r2SCAN+rVV10 predicts that Sc4GaS6 (Cmcm) has a volume per atom of 19.9 Å³ per atom. r2SCAN+rVV10 predicts that ScTe (No. 225) has a ΔH_f of -1.29 eV/atom. r2SCAN+rVV10 predicts that the ordered Hg0.25Zn0.75S(310) surface (No. 215) has a surface energy σ of 0.70 J/m². r2SCAN predicts that the Pr3Cu4Sn4(011) surface (No. 71) (slab: large) has a DFT-r2SCAN adsorption energy of atomic hydrogen of -0.203 eV. r2SCAN predicts that MoNi15Si24 (No. 156) has a net spin moment of 0.00 μB/atom. In experiments on Ag2GeO3 (phase not stated), the band gap is 1.8 eV. HSE06 predicts that Ag2GeO3 (No. 19) has a computed direct gap E_g^dir of 1.28 eV and a computed band gap in the presence of spin-orbit coupling of 1.24 eV. r2SCAN gives Zr4NiZn (No. 97) a mass per unit volume of 7.08 g/cm3, an energy above the convex hull of competing phases of 41 meV/atom, a crystal binding energy relative to isolated atoms of 5.03 eV/atom and a DOS(E_F) of 1.14 per eV per atom. In the lab, PtSb (P63/mmc) shows a formation enthalpy of -105 kJ/mol (298.15 K, direct synthesis calorimetry). r2SCAN gives NiAs-type PtSb (No. 194) a ΔH_f of -0.43 eV/atom.